When VMoO5 (P4/n) is calculated with r²SCAN, the spin polarization near E_F is 44.14 % and the maximum atom-resolved spin moment is 0.896 μ_B. In the lab, it shows an ordered moment of 0.41 μB (for V, 2 K, neutron powder diffraction).
When PdCoIn4 (P4/mmm) is calculated with PBEsol+DMFT, the maximum long-time d-shell magnetic moment in the paramagnetic phase is 0.386 μ_B, the largest equal-time local magnetic moment of any d shell is 1.423 μ_B and the effective mass enhancement is 1.403.
When a neutral Ag vacancy (next to 2 Ag, 5 Ca and 2 Sr) in SrCa3Ag4 (Pmm2) (32-atom cell, from the pure elements) is calculated with PET-OMAD-S (machine-learned potential), the formation enthalpy is 0.7 eV.
When neutral C in an interstitial position in Mg4Au3Bi (R-3m) (cell size N_atoms = 32) is calculated with r²SCAN, the density of states within about 0.4 eV of the Fermi energy is 0.246 states/eV per atom.
When Ti4Rh5Al(110) surface (P4/mmm) (6.2-Å-thick slab) is calculated with r²SCAN, the E_vac − E_F is 4.4 eV.
When the (010) surface of Ge5Si (P21/m) (8.0 Å film, hydrogen-capped) is calculated with HISS, the theoretical band gap E_g is 2.1 eV.
We ran r2SCAN+SOC on TaNbWMo3(001) surface (P21/m) (8.5-Å-thick slab) (remark: doubtful: it includes the strain energy of another functional's geometry) and found that its γ_surf is 3.5 J m⁻².
We ran PBEsol+SOC on the (100) surface of UPS (P4/nmm) (5.6 Å film) and found that its net magnetic moment μ is 0.6 μB per atom.
When ZnSnO3 (Pnc2) is calculated with LDA, the theoretical band gap E_g is 1.0 eV. In experiments on ZnSnO3 (phase not stated), the band gap is 3.5 eV (1e+20 carriers per cm³).
We ran HSE06 on Cd on the Ca site in Ca2MoO5 (C2) (1/8 substitution) and found that its theoretical width of the largest electronic gap close to E_F is 4.304 eV and its theoretical gap between the highest occupied and lowest unoccupied levels is 4.304 eV.
When LaSc5Rh4 (P4/mmm) is calculated with PBEsol, the bulk modulus B_0 is 97 GPa.
We ran BLYP on CaNbO3(001) surface (Pnma) (8.2-Å-thick slab) and found that its E_vac − E_F is 2.3 eV.
We ran r2SCAN+D3(BJ)-ATM on La6AlTe2 (P-62m) and found that its density of states within about 0.2 eV of the Fermi energy is 1.202 states/eV per atom.
We ran LDA on α-Mg2C3 and found that its theoretical band gap E_g is 1.7 eV.
When AuAl(100) surface (Pnma) (12.4-Å-thick slab) is calculated with v2-sregTM, the E_vac − E_F is 4.4 eV.
When Ni6GeTe2(100) surface (I4mm) (7.4-Å-thick slab) is calculated with optPBE-vdW, the density of states within about 0.2 eV of the Fermi energy is 0.860 states/eV per atom.
When Pt2PdNi4(11-20) surface (R3m) (5.3-Å-thick slab) is calculated with PBEsol, the net magnetic moment μ is 0.6 μB per atom.
We ran HSE06 on PbTe(11-20) surface (P63/mmc) (13.5-Å-thick slab) and found that its electron affinity χ is 3.7 eV. When PbTe (cubic, Fm-3m) is measured, the electron affinity is 4.6 eV (298 K).
We ran HSE06 on Pd on the Ag site in Sr6AgCu (P-31c) (1/4 substitution) and found that its energy of substitution is -1.2 eV.
We ran PBEsol on the (110) surface of TaRu2In (Fm-3m) (6.7 Å film) and found that its γ_surf is 2.3 J m⁻².
We ran PBEsol on neutral antisite As on the Se sublattice in La4BiAs2Se (P2/m) (cell size N_atoms = 32) and found that its density of states within about 0.4 eV of the Fermi energy is 0.290 states/eV per atom.
When a neutral F vacancy defect in HfAsO4F (C2/m) (cell size N_atoms = 28) is calculated with r²SCAN, the M_tot per cell is 1 μ_B and the maximum atom-resolved spin moment is 0.184 μ_B.
When Pb2Zr3O8 (C2/m) is calculated with r²SCAN, the hole effective mass m_h* harmonically averaged over directions is 0.806 m_e, the G_H is 34.05 GPa, the Young's modulus (Voigt–Reuss–Hill average) is 87.96 GPa, the ν (Hill average) is 0.292, the polycrystalline longitudinal sound velocity is 4.222 km/s and the v_t (polycrystal) is 2.290 km/s.
We ran vdW-DF-cx on Ti3Ru2 (P4/mmm) (remark: doubtful: it includes the strain energy of another functional's geometry) and found that its formation energy is -0.6 eV atom⁻¹.
When Mn on the In site in hexagonal GdInO3 (1/6 substitution) is calculated with PBEsol, the M_tot per cell is 46 μ_B and the maximum atom-resolved spin moment is 6.866 μ_B.
We ran PBEsol on K2MgGeSe4(001) surface (I-42m) (10.0-Å-thick slab) and found that its γ_surf is 0.8 J m⁻².
When a neutral Pd vacancy defect (site 3 of 3) in Pd5CuIn2 (Pbam) (cell size N_atoms = 32) is calculated with r²SCAN, the average outward relaxation of the first-neighbor shell around the defect is -0.034 Å and the maximum host-atom displacement Δr_max is 0.108 Å.
When neutral antisite Pd on the Sb sublattice (10-fold site) in Sr3Pd4Sb4 (Pmmm) (cell size N_atoms = 33) is calculated with rev-vdW-DF2, the density of states within about 0.4 eV of the Fermi energy is 0.381 states/eV per atom.
We ran r2SCAN+rVV10 on Sn2As2Te5 (P-3m1) and found that its formation energy is -0.1 eV atom⁻¹.
When MgCd3Zn2Te2S4 (Cm) is calculated with HSE06, the theoretical band gap E_g is 1.6 eV.
When a neutral Pd vacancy defect (site 5 of 5) in MnPd14Ga (P4/mmm) (cell size N_atoms = 32) is calculated with r2SCAN+rVV10 (remark: doubtful), the M_tot per cell is 12.54 μ_B.
When SrAg2GaSi (I4mm) is calculated with PBEsol, the theoretical band gap E_g is 0.0 eV.